Calculated properties

formula  space group  system  theory  result  experimental value
Zr4Pt3NiGe4  R3m  lattice parameters set to Ti4Pt3NiGe4 values  HSE06  computed min. direct gap 1.827 eV  -
SrZrO3 (strontium zirconate)  R3c  -  PBEsol  computed min. direct gap 3.739 eV  -
MgCd2ZnO4  R3m  -  HSE06  computed min. direct gap 1.553 eV  -
Sr4S2BrCl3  Cm  -  DD-r²SCANH  computed min. direct gap 6.297 eV  -
Cs4InF5  I4  -  DD-PBE0  computed min. direct gap 6.465 eV  -
ScAsS3Se  P1  -  DD-RSH-CAM  computed min. direct gap 2.266 eV  -
ordered Ga0.75Al0.25Sb  P3m1  -  HSE06  computed min. direct gap 0.759 eV  -
Ba2CaSnTe4  P2/m  -  LDA (VWN)  computed min. direct gap 1.576 eV  -
Y2ScAlN4  Pmmm  -  r2SCAN  computed min. direct gap 0.821 eV  -
AgTaO3 (silver tantalate)  C2/m  -  HSE06  computed min. direct gap 3.287 eV  -
CsAg2ScP2O8  P-3m1  on the lattice of CsK2ScP2O8  PBEsol  computed min. direct gap 2.135 eV  -
Cd3Zn3S4Te2  P3m1  -  TASK  computed min. direct gap 1.771 eV  -
Ba2BiTaO6  R-3  at 15 GPa  rVV10  computed min. direct gap 2.342 eV  Ba2BiTaO6 (R-3): band gap = 3.2 eV (film, 40 nm, optical absorption)
Sc2AlF9  P-3m1  -2.4% biaxial strain parallel to (0001), zero out-of-plane strain  HSE06  computed min. direct gap 9.294 eV; strain energy per atom 14.28 meV per atom; average in-plane normal stress (+ tensile, − compressive) -6.158 GPa  -
LaYCN2O2  P3m1  under an applied pressure of 15 GPa  LDA  computed min. direct gap 3.865 eV  -
Sr3Bi2Se6  R-3m  -  HSE06  computed min. direct gap 1.244 eV  -